First-principles data

At the r²SCAN level, V3Te2Se2 [C2/m] (spins ferromagnetic) (remark: doubtful: it relaxed to a cell whose proportions differ from the given one's by over 8%) shows a density of states within about 0.4 eV of the Fermi level of 0.476 states/eV per atom, a spin polarisation near the Fermi level of 97.75 % and a largest spin moment on one atom of 2.330 μB.
At the LDA level, an ultrathin sheet of ordered MoSSe0.5Te0.5 (+1.6% biaxial strain in its plane) shows an electron effective mass of 0.51 m_e.
At the HSE06 level, NaSrRhF6 [P312] (+1.6% biaxial strain in the (0001) plane) shows a volume of 15.4 Å³/atom.
In experiments on CdIn2S4 (Fd-3m), the hole mass is 0.3 m_e. According to rSCAN, cadmium indium sulfide [R-3m] has a hole mass (harmonic mean over directions) of 0.921 m_e.
According to GGA-PBEsol, La2Ni4Al3Si [P-4m2] has a volume of 16.8 Å³/atom.
At the MACE-MPA-0 (machine-learned potential) level, Mn4Pd3Ni [I4/mmm] (remark: doubtful: it relaxed to a cell whose proportions differ from the given one's by over 8%) shows an elastic constant C44 of 90.66 GPa, a Poisson's ratio (Hill average) of 0.358, a longitudinal speed of sound in a polycrystal of 5.063 km/s, a transverse speed of sound in a polycrystal of 2.379 km/s and an elastic Debye temperature of 326.2 K.
At the HSE06 level, RbKMnF6 [F-43m] (spins up-up-down-down) shows a calculated band gap of 5.72 eV.
Measurements on unstrained WS2 (2H, P63/mmc) find a band gap of 1.35 eV (bulk). At the HSE06+D3 level, 2H-tungsten disulphide [P6_3/mmc] (+1.2% shear strain between [1-100] and [0001]) shows a calculated band gap of 1.68 eV.
At the HSEsol level, CoAu2Sn2 [P3m1] shows a volume of 18.6 Å³/atom.
At the PBEsol+DMFT level, Pd7Au2 [P-31m] shows a calculated band gap of 0.00 eV.
According to r²SCAN, ordered Ag2Si0.5Ge0.5S3 [P1] (+1% uniaxial strain along [100]) (remark: doubtful) has a hole mass (harmonic mean over directions) of 0.775 m_e.
According to PET-OMat-S (machine-learned potential), InAl2NAs2 [P3m1] has an elastic constant C11 of 64.18 GPa, an elastic constant C12 of 78.12 GPa, an elastic constant C13 of 48.91 GPa, an elastic constant C33 of 168.0 GPa and an elastic constant C44 of 25.81 GPa.
At the HSE06 level, HfIrAu [Cmcm] shows a formation energy of -0.67 eV/atom.
According to PET-OMat-S (machine-learned potential), ordered CdS0.75Te0.25 [Pm] has a formation energy of -0.57 eV/atom.
According to GGA-PBEsol, CuGa4MnSe8 [R3m] has a density of states within about 0.4 eV of the Fermi level of 0.301 states/eV per atom, a spin polarisation near the Fermi level of -14.08 % and a largest spin moment on one atom of 3.334 μB.
According to HSE06, Zn3InBiSe6 [R3] has an electron effective mass of 0.24 m_e.
At the r²SCAN+rVV10 level, MnGa4 [Im-3m] (+3% shear strain between [110] and [001]) (remark: not the ground state) shows a magnetic moment of 0.17 μB/atom.
At the r²SCAN level, niobium arsenide [Pnma] (on the lattice of MoAs) shows a reflectance at 589 nm of 47.72 %, a refractive index at 589 nm of 3.560, a refractive index at 193 nm of 2.212 and an extinction coefficient at 193 nm of 2.519.
According to SevenNet-0 (machine-learned potential), CaAu3Ni2 [P6/mmm] has a formation energy of -0.27 eV/atom.
At the MACE-MPA-0 (machine-learned potential) level, Y4PdCu2Zn [R-3m] shows an elastic constant C44 of 32.21 GPa, a Poisson's ratio (Hill average) of 0.292, a longitudinal speed of sound in a polycrystal of 4.274 km/s, a transverse speed of sound in a polycrystal of 2.318 km/s and an elastic Debye temperature of 275.2 K.
Measurements on U3Si (I4/mcm) find a formation enthalpy of -100 kJ/mol (fluorine bomb calorimetry). According to r²SCAN+SOC, U3Si [Pm-3m] has a formation energy of -0.23 eV/atom.
According to r²SCAN+rVV10, CuNiSn [P-62m] has a volume of 14.5 Å³/atom.
At the mBEEF level, RaMoF6 [R-3m] shows a largest spin moment on one atom of 1.772 μB.
At the GGA-PBEsol level, Y2Ni4AlGe3 [P-4m2] shows a volume of 15.5 Å³/atom.
According to RPA@r²SCAN, Zn4O3S [I-42m] (remark: doubtful: it includes the strain energy of another functional's geometry) has a formation energy of -1.50 eV/atom.
According to GGA-PBEsol, B11 TiAg [P4/nmm] (+1.6% uniaxial strain along [110]) (remark: doubtful) has a mean Fermi velocity of 3.745 10⁵ m/s.
At the PET-OMat-S (machine-learned potential) level, Cu3IrIn8 [Pm-3m] shows a volume of 21.8 Å³/atom.
At the MS-B86bl level, ZrTiVTe6 [Cm] (remark: not the ground state; doubtful: it includes the strain energy of another functional's geometry) shows a formation energy of -0.66 eV/atom.
At the r²SCAN level, SrAuGe2 [Cmcm] (+1% biaxial strain in the (001) plane) shows a longest distance from Ge to its first shell of neighbours of 2.700 Å and a strain normal to the (001) plane of -1.572 %.
At the GGA-PBEsol level, Ta4Zr3W [P4/mmm] shows a density of states within about 0.2 eV of the Fermi level of 1.542 states/eV per atom.
According to PET-OMat-S (machine-learned potential), Lu2Mo2C3 [C2/m] (+1.5% biaxial strain in the (001) plane) has a volume of 14.5 Å³/atom.
According to WC, vanadia [C2/c] (on the lattice of Ta2O5) has a hole mass (harmonic mean over directions) of 2.036 m_e.